Calculated properties

[SOGGA] ScSbSe3, point defect Cd_Sb in a sheet, 1 of 4 replaced: calculated maximum bandgap in the neighbourhood of the Fermi energy = 0.912 eV, calculated energy of the lowest unoccupied state relative to the highest occupied state = 0.000 eV
[HISS] KH3Cu2P2O8F2 [#12], point defect Vac_O[0] (site 2 of 3), calculated in a cell of 36 atoms (remark: doubtful): calculated maximum bandgap in the neighbourhood of the Fermi energy = 3.679 eV
[GW (G0W0@r2SCAN)] RbScF2Cl2 [#123]: calculated maximum bandgap in the neighbourhood of the Fermi energy = 8.648 eV, calculated energy of the lowest unoccupied state relative to the highest occupied state = 8.648 eV
[DFT-HSE06] SrNb2V2O11 [#8], point defect Ta_V (site 1 of 2), 1 of 4 replaced: calculated maximum bandgap in the neighbourhood of the Fermi energy = 3.850 eV, calculated energy of the lowest unoccupied state relative to the highest occupied state = 3.850 eV; vs lab value: undoped SrNb2V2O11 (Cm): band gap 2.01 eV (powder, UV-vis diffuse reflectance)
[DFT-PBEsol] K2B2S7 [#2], point defect Sr_K, 1 of 8 replaced (remark: doubtful): calculated maximum bandgap in the neighbourhood of the Fermi energy = 1.158 eV
[DFT-PBEsol] BaGe2P2 [#105], point defect Ca_Ba (14-fold site), 1 of 8 replaced: calculated maximum bandgap in the neighbourhood of the Fermi energy = 0.327 eV, calculated energy of the lowest unoccupied state relative to the highest occupied state = 0.327 eV
[DFT-HSE06] ordered Cd0.25Zn0.75S0.5Se0.5 [#160], point defect Bi_Zn (next to 4 S), 1 of 12 replaced: calculated maximum bandgap in the neighbourhood of the Fermi energy = 0.981 eV, calculated energy of the lowest unoccupied state relative to the highest occupied state = 0.609 eV, total spin magnetic moment of the cell = 1 μ_B, maximum local spin moment = 0.316 μ_B
[DFT-PBEsol] Na2TaBiO6 [R3], Mo substituting for Ta, 14.3% Mo: calculated maximum bandgap in the neighbourhood of the Fermi energy = 1.098 eV, calculated energy of the lowest unoccupied state relative to the highest occupied state = 0.000 eV
[DFT-PBEsol] PdSeO3, sheet: calculated maximum bandgap in the neighbourhood of the Fermi energy = 0.496 eV, calculated energy of the lowest unoccupied state relative to the highest occupied state = 0.496 eV
[DFT-r2SCAN] Ba3In2WO9 [P-3m1], neutral Ba vacancy (site 1 of 2), 45-atom cell: calculated maximum bandgap in the neighbourhood of the Fermi energy = 2.954 eV, calculated energy of the lowest unoccupied state relative to the highest occupied state = 0.000 eV
[DFT-HSE06] Ta2VO6 [#162], neutral vanadium self-interstitial, calculated in a cell of 27 atoms: calculated maximum bandgap in the neighbourhood of the Fermi energy = 0.771 eV, calculated energy of the lowest unoccupied state relative to the highest occupied state = 0.771 eV, total spin magnetic moment of the cell = 10 μ_B, maximum local spin moment = 2.542 μ_B
[PBEsol+D3(BJ)] Ag2HgBr2I2 [#3]: calculated maximum bandgap in the neighbourhood of the Fermi energy = 1.171 eV, calculated energy of the lowest unoccupied state relative to the highest occupied state = 1.171 eV